Nb2V3Al [R-3m, rhombohedral] | PET-OMAD-S (machine-learned potential) | bulk modulus K: 159 GPa
Ti2Rh [I4/mmm], -3.6% biaxial strain in the (001) plane | HSE06 (remark: without LO-TO splitting) | top zone-centre optical mode: 366 cm-1
Mg3HgS4 [Cmmm] | AK13 | calculated minimum direct energy gap: 1.057 eV
Sr6S5Se [C2/m] | GGA-PBEsol (remark: without LO-TO splitting) | top zone-centre optical mode: 237 cm-1
NbAu2 [P6/mmm], at 12 GPa | PBEsol+DMFT | calculated band gap E_g: 0.00 eV
magnesium orthosilicate [Fd-3m, cubic], -1.2% (001) biaxial strain | GGA-PBEsol (remark: without LO-TO splitting) | top zone-centre optical mode: 822 cm-1; vs expt.: unstrained Mg2SiO4 (Fd-3m): highest zone-centre phonon = 834 cm⁻¹ (Raman)
Ba2AuO2Br [R-3m] | vdW-DF2 | ΔE_f: -2.38 eV per atom
Al5AsSb4 [I-4, tetragonal] | mBJ | conduction-band effective mass: 0.33 m_e
Cd2Zn5O7 [R3m, rhombohedral] | r²SCAN | ΔE_f: -1.45 eV per atom
MnRuP4 [P2/m, monoclinic] | r2SCAN+rVV10 | DOS within ~0.2 eV of E_F: 0.269 states/eV per atom | near-E_F spin polarization: -98.09 % | highest spin magnetic moment among all atomic sites: 1.219 Bohr magnetons
CuY2ScN [P4/mmm, tetragonal] | GGA-PBEsol | DOS within ~0.2 eV of E_F: 0.688 states/eV per atom | modulus of rigidity (Hill average): 59.94 GPa | Young's modulus (Voigt–Reuss–Hill average): 149.1 GPa | elastic tensor component C11: 183.8 GPa | elastic tensor component C12: 34.86 GPa | elastic tensor component C13: 53.81 GPa
Ti2Te [P63/mmc, hexagonal] | optB88-vdW | volume per atom: 20.6 A^3/atom